crystal	space group	case	measured	functional	volume [Å³ per atom]
wurtzite CdSe	P63mc	-1.2% biaxial strain in the (0001) plane	unstrained CdSe (P63mc): volume = 28.05 Å³/atom (diffraction)	bond-order (force field)	27.2
zirconium molybdenum sulfide ZrMoS$_4$	P-6m2	-	-	PBE+D3(BJ)	19.3
Ge$_3$Si	Cm	-	-	MACE-MPA-0 (machine-learned potential)	22.5
In$_6$PtGe$_2$O$_9$	Fm-3m	(001) biaxial strain, ε = +1%	unstrained In6PtGe2O9 (Fm-3m): volume = 14.14 Å³/atom (293 K, diffraction)	SevenNet-l3i5 (machine-learned potential)	15.0
PbB$_2$GeO$_6$	R-3	-	-	MACE-MPA-0 (machine-learned potential)	11.4
BaMgGa$_4$ intermetallic	Pmmm	-	-	MACE-MPA-0 (machine-learned potential)	25.0
Pb$_2$SSe	R-3m	-	-	r2SCAN	28.0
bismuth gallium thallium oxide Bi$_2$GaTlO$_6$	P-6m2	-	-	SevenNet-0+D3(BJ) (machine-learned potential)	15.0
zirconium nickel silicide ZrNiSi$_2$	Pmn2$_1$	(001) biaxial strain, ε = +0.8%	-	MACE-MPA-0 (machine-learned potential)	14.4
Pt$_5$Ni$_3$ intermetallic	Cmm2	(100) biaxial strain, ε = -1%	-	PBE	13.9
InBSb$_2$	P-4m2	-	-	PBE	27.1
BaSrHfTiO$_6$	Pmm2	-	-	PBE	13.8
antifluorite magnesium stannide	-	-	volume = 25.73 Å³/atom (diffraction)	CHGNet 0.3.0 (machine-learned potential)	26.4
PbGeO3	Pm-3m	-2% uniaxial strain along [001]	unstrained PbGeO3 (R-3): volume = 17.08 Å³/atom (293 K, diffraction)	SCAN	11.2
tetragonal strontium hafnate	I4/mcm	-	-	PBE	14.0
B$_3$NP$_2$	P3m1	[11-20] axis strained uniaxially by +0.75%	-	PET-OMAD-S (machine-learned potential)	9.7